Simulation summary

| formula | space group | system | experiment | functional | result |
|---|---|---|---|---|---|
| tetragonal Ni4Nb4Ge7 (nickel niobium germanide) | I4/mmm | - | - | PBE | lattice constant a 13.05 Å; lattice constant c 5.153 Å |
| trigonal InGaAsSb | P3m1 | -1% biaxial strain in the (0001) plane | - | PBE | lattice constant a 4.327 Å; lattice constant c 7.298 Å; density 5.349 g/cm³; mean distance to the nearest neighbour 2.644 Å; shortest distance from Sb to its first shell of neighbours 2.696 Å; longest distance from Sb to its first shell of neighbours 2.770 Å |
| trigonal NbMoS2Se2 | P3m1 | - | - | PBE+D3(BJ) | volume 19 Å³ per atom |
| AlN | Pa-3 | - | AlN (P63mc): volume = 10.43 Å³/atom (diffraction) | MACE-MPA-0 (machine-learned potential) | volume 10 Å³ per atom |